HSE06 predicts that monoclinic CaAl2F8 (space group C2/m, No. 12) has a calculated band gap of 9.27 eV.

DD-RSH-CAM with spin-orbit coupling predicts that orthorhombic MgZn2O3 (space group Immm, No. 71) has a calculated band gap of 4.94 eV. In experiments on MgZn2O3 (alloy, P63mc), the band gap is 3.99 eV (film, optical transmission).